{"formula": "CaGa2", "sg": "Imma", "xc": "r²SCAN", "density [g/cm³]": 4.74, "energy above competing phases [meV/atom]": 22, "cohesive energy [eV/atom]": 3.17, "states at Fermi level [per eV per atom]": 0.26}
{"formula": "Ba3Pt2AuAs3", "sg": "P-62m", "xc": "r²SCAN", "magnetic moment [μB/atom]": 0.00}
{"formula": "EuRe2", "sg": "P6_3/mmc", "xc": "r²SCAN", "magnetic moment [μB/atom]": 2.26}
{"formula": "KPdO", "sg": "Cmme", "xc": "vdW-DF3-opt2", "density [g/cm³]": 5.14, "energy above competing phases [meV/atom]": 228, "states at Fermi level [per eV per atom]": 0.65}
{"formula": "HfGeBr6", "sg": "P312", "xc": "HSE06+D3", "volume [Å³/atom]": 30.3}
{"formula": "LaLuO3", "sg": "R3c", "xc": "r²SCAN with spin-orbit coupling", "split-off energy of the valence edge in r2SCAN [eV]": 0.119, "spin splitting at the valence edge in r2SCAN [meV]": 119, "Rashba coefficient of the valence edge in r2SCAN [eV Å]": 0.58, "share of the valence edge's spins on one axis in r2SCAN [%]": 100, "overall share of the valence edge's spins on one axis in r2SCAN [%]": 72}
{"formula": "Sn", "sg": "Pm-3m", "lab value": "Sn (I41/amd): volume 27.05 Å³/atom (diffraction)", "xc": "r²SCAN", "volume [Å³/atom]": 28.5}
{"formula": "Ta9Os5Rh2", "sg": "I4/mmm", "xc": "PBE", "magnetic moment [μB/atom]": 0.00}
{"formula": "L-SbOF", "xc": "r²SCAN+rVV10", "density [g/cm³]": 5.26, "energy above competing phases [meV/atom]": 35, "cohesive energy [eV/atom]": 4.09}
{"formula": "LiZnSb", "sg": "P6_3mc", "xc": "PBE", "volume [Å³/atom]": 20.8}
{"formula": "U5Si3O", "sg": "P6_3/mcm", "case": "species: H2O", "xc": "r²SCAN", "energy given off on taking up H2O [eV per molecule]": 4.64, "mass that the first step takes up as H2O [%]": 1.4}
{"formula": "LaTi2Ge2", "sg": "I4/mmm", "xc": "r²SCAN+rVV10", "remark": "the magnetic order is undecided", "largest atomic moment [μB]": 0.83, "magnetisation [T]": 0.25, "size of the spin polarisation at Fermi level [%]": 13, "lead of parallel spins over the best other order [meV per magnetic atom]": 3}
{"formula": "LaMgPdHg", "sg": "Cmc2_1", "xc": "PBE", "volume [Å³/atom]": 23.5}
{"formula": "BaMg(CO3)2", "sg": "R-3", "lab value": "BaMg(CO3)2 (R-3c): formation enthalpy -2351 kJ/mol (298.15 K, temperature dependence of the solubility product)", "xc": "r²SCAN+rVV10", "formation energy [eV/atom]": -2.38}
{"formula": "ThOI", "sg": "P4/nmm", "xc": "r²SCAN+rVV10", "density [g/cm³]": 8.42, "energy above competing phases [meV/atom]": 157, "cohesive energy [eV/atom]": 6.16, "states at Fermi level [per eV per atom]": 0.42}
{"formula": "LaAsTe", "sg": "Pnma", "xc": "PBE", "magnetic moment [μB/atom]": 0.00}